EV93 predicts that NiCuAl (space group Cmcm, #63) has a near-Fermi-level density of states (DOS, window half-width ≈ 0.2 eV) of 0.301 states/eV per atom.
DSH predicts that Zn<sub>3</sub>Ta<sub>2</sub>O<sub>8</sub> (space group C2/c, #15) has a calculated width of the largest electronic gap close to E<sub>F</sub> of 6.667 eV and a calculated HOMO-LUMO gap of 6.667 eV. In the lab, Zn3Ta2O8 (C2/c) shows a band gap of 4.5 eV (powder, UV-Vis diffuse reflectance).
r2SCAN gives a Hf substitutional on La in LaRuFeP<sub>2</sub> (space group I-4m2, #119) (1 of 5 replaced) a substitution energy of 2.5 eV.
LDA gives a Cu substitutional on Ni in HfNi<sub>2</sub>As<sub>2</sub> (space group P-3m1, #164) (1 of 12 replaced) (remark: doubtful: it includes the strain energy of another functional's geometry) a substitution energy of 0.6 eV.
HSE06 predicts that the (11-20) V<sub>4</sub>InAlC<sub>2</sub> surface (space group P-6m2, #187) (7.3 Å thick layer) has a near-Fermi-level density of states (DOS, window half-width ≈ 0.2 eV) of 0.359 states/eV per atom.
r2SCAN predicts that a neutral Hf-on-Ir antisite in Hf<sub>2</sub>IrAl<sub>3</sub> (space group R-3m, #166) (periodic cell with 24 atoms) has an average outward movement of the atoms coordinating the defect site of 0.089 Å and a largest displacement of a host atom of 0.090 Å.
PBEsol predicts that a vanadium substitutional on Nb (site 1 of 3) in Nb<sub>3</sub>MoAl<sub>2</sub>C<sub>2</sub> (space group P3m1, #156) (1 of 12 replaced) has a near-Fermi-level density of states (DOS, window half-width ≈ 0.4 eV) of 0.407 states/eV per atom.
r2SCAN gives a (110)-cut slab of Al<sub>2</sub>Se<sub>3</sub> (approximately 7 Å thick, with S on the outermost Se sites) an E<sub>vac</sub> − E<sub>CBM</sub> of 3.6 eV.
PET-MAD-S 1.6 (machine-learned potential) gives Mg6Y6Rh2Ag2ZnAu (space group P-6) a θ<sub>D</sub>^el of 244.8 K.
r2SCAN+rVV10 predicts that Y2Ni3Cu (space group P63/mmc) has an atomic volume of 15 Å3/atom.
r2SCAN+D3(BJ) gives a neutral O vacancy (site 2 of 3) in johachidolite CaAlB<sub>3</sub>O<sub>7</sub> (supercell size: 48 atoms, reference: pure elements) a formation enthalpy of 7.0 eV.
PBEsol predicts that Ta<sub>3</sub>W (space group P4/mmm, #123) has a near-Fermi-level density of states (DOS, window half-width ≈ 0.4 eV) of 1.064 states/eV per atom.
AM05 gives a neutral Ce vacancy in CeCr2CSi2 (space group P4/mmm) (24-atom cell, from the pure elements) (remark: doubtful: it includes the strain energy of another functional's geometry) a formation enthalpy of 5.0 eV.
PBEsol predicts that alpha-VIr has an atomic volume of 13 Å3/atom. Measurements on it find a volume of 13.67 Å³/atom (diffraction).
MS-B86bl gives a Sn substitutional on In (site 2 of 3) in Cu<sub>2</sub>In<sub>3</sub>Ga (space group P-4m2, #115) (1 of 12 replaced) a near-Fermi-level density of states (DOS, window half-width ≈ 0.4 eV) of 0.309 states/eV per atom.
r2SCAN predicts that an Au substitutional on Zr in t-ZrO<sub>2</sub> (1 of 16 replaced) has a substitution energy of 12.7 eV.